rhombohedral Cd2Cu6Mg2PdPt (R3m, No. 160) / PET-OMat-S (machine-learned potential) / formation energy -0.2 eV per atom
monoclinic Co3Ni8 (C2/m, No. 12), Zn incorporated on the Co sublattice (next to 4 Co and 8 Ni), 16.7% Zn-doped / GAM / density of states within about 0.4 eV of the Fermi level 1.275 states/eV per atom / spin polarisation near the Fermi level -76.89 % / net spin moment of the cell 19.33 μB / largest spin moment on one atom 1.897 μB
orthorhombic N3Sr3V (Cmcm, No. 63), neutral N self-interstitial, vs. pure elements, 28 atoms/cell / SevenNet-0 (machine-learned potential) / formation energy -1.4 eV
rhombohedral F3InK (R-3, No. 148) / r2SCAN / lattice constant a 6.536 Å / lattice constant c 14.98 Å / density 3.793 g/cm³ / mean distance to the nearest neighbour 2.255 Å / mean distance from K to its 6 nearest neighbours 2.739 Å
titanite-type CaGe2O5 (C2/c), V substituting for Ge (6-fold site), 1 in 8 / r2SCAN (remark: doubtful) / calculated widest gap near the Fermi level 1.471 eV
tetragonal AlAu5Mg (P4/mmm, No. 123), neutral vacant Au site (11-fold site), vs. pure elements, 28 atoms/cell / PBEsol (remark: doubtful) / formation energy 1.0 eV
orthorhombic Al4Co2Ru3Ta(010) slab (Amm2, No. 38), 4.2-Å-thick slab / HSE06 / density of states within about 0.2 eV of the Fermi level 0.337 states/eV per atom / spin polarisation near the Fermi level 23.90 % / largest spin moment on one atom 1.923 μB
triclinic As2Ga7N2P3 (P1, No. 1), neutral N self-interstitial, vs. pure elements, 28 atoms/cell / r2SCAN+D3(BJ) / formation energy 1.9 eV
orthorhombic Hf3P (Cmcm, No. 63), neutral H interstitial, simulation box of 24 atoms / rMS-RPBEl / density of states within about 0.4 eV of the Fermi level 0.612 states/eV per atom
tetragonal Ca2GaPt4Si3 (P-4m2, No. 115), neutral Pt-on-Si antisite defect (5-fold site), vs. pure elements, 40 atoms/cell / PET-OMAD-S (machine-learned potential) / formation energy 1.5 eV
KFeCl4 (P21/c), (001) surface, 14.6 Å film / HSE06 / magnetic moment 0.8 μB per atom
trigonal AlCoRhRu (P3m1, No. 156) / PBEsol / bulk modulus 228 GPa
trigonal As2Ga3InN2 (P3m1, No. 156), neutral vacant As site (next to 3 Ga and 1 In), vs. pure elements, 32 atoms/cell / HSE06 (remark: doubtful: it includes the strain energy of another functional's geometry) / formation energy 0.6 eV
tetragonal CoO6Sr2Tc(100) slab (I4/m, No. 87), 5.5-Å-thick slab / HSE06 (remark: not the ground state) / magnetic moment 0.2 μB per atom
monoclinic Se8TaTiZr2 (C2/m, No. 12), As incorporated on the Se sublattice (site 1 of 4), 1 in every 16 substituted / HSE06+D3(BJ) / density of states within about 0.4 eV of the Fermi level 0.225 states/eV per atom
triclinic CoRu3Si4Zr4 (P-1, No. 2) / PBEsol (remark: doubtful: it relaxed to a cell whose proportions differ from the given one's by over 8%) / longitudinal speed of sound in a polycrystal 6.567 km/s / transverse speed of sound in a polycrystal 3.589 km/s / elastic Debye temperature 477.7 K
trigonal As2In3P (P3m1, No. 156), neutral vacant In site (site 6 of 6), simulation box of 48 atoms / HISS (remark: doubtful: the moment doesn't fit the electron count, so bands are partly filled on this k-mesh) / calculated gap between filled and empty levels 0.000 eV / net spin moment of the cell 2 μB / largest spin moment on one atom 0.326 μB
monoclinic Fe3Ni2Pt4(100) slab (C2/m, No. 12), 7.8-Å-thick slab / PBEsol / density of states within about 0.2 eV of the Fermi level 1.079 states/eV per atom
tetragonal HfMoPdTi(110) slab (P4mm, No. 99), 6.8-Å-thick slab / HSE06 / work function 4.2 eV
trigonal Al2InN4Sc(11-20) slab (P3m1, No. 156), 6.6-Å-thick slab / HSEsol / ionization energy 5.6 eV
TiSn3S2Se6, sheet / r2SCAN / electron affinity 5.9 eV
orthorhombic AlCuTi2 (Pmmm, No. 47), neutral vacant Cu site, vs. pure elements, 32 atoms/cell / r2SCAN / formation energy 2.0 eV
tetragonal Cl5Cs2Tl(100) slab (I4mm, No. 107), 15.4-Å-thick slab / HSE06 / calculated smallest direct gap 3.614 eV
InGa7Se6S2 (P3m1) / SOGGA11 / calculated widest gap near the Fermi level 1.268 eV / calculated gap between filled and empty levels 1.268 eV
tetragonal Co4Fe3(001) slab (I4/mmm, No. 139), 9.8-Å-thick slab / PBEsol / magnetic moment 2.1 μB per atom
hexagonal Co3Ti5 (P6_3/mcm, No. 193), neutral Ti self-interstitial, simulation box of 32 atoms / PBEsol / density of states within about 0.4 eV of the Fermi level 0.989 states/eV per atom
triclinic BiO4Ta, Li incorporated on the Bi sublattice (site 2 of 2), 1 in every 4 substituted / DD-RSH-CAM (remark: doubtful) / calculated widest gap near the Fermi level 2.465 eV; vs experimental value: undoped BiO4Ta (P-1): band gap 3.06 eV (powder, UV-vis diffuse reflectance)
monoclinic CsF5Rb4(100) slab (C2/m, No. 12), 17.4-Å-thick slab / optPBE-vdW / calculated band gap 3.3 eV
HgZn2Te3 (Imm2), (010) surface, 19.7 Å film / HSE06 / calculated smallest direct gap 1.589 eV
orthorhombic Ca3N3V(001) slab (Cmcm, No. 63), 12.5-Å-thick slab / PBEsol+U (remark: doubtful: it includes the strain energy of another functional's geometry) / surface energy 0.9 J/m²
cubic Fe3Mg4Nb4Ni4Ru (P-43m, No. 215) / PBEsol / volume 14 Å³ per atom
ZrFeNiPd3 (R3m) / PBEsol / magnetic moment 0.6 μB per atom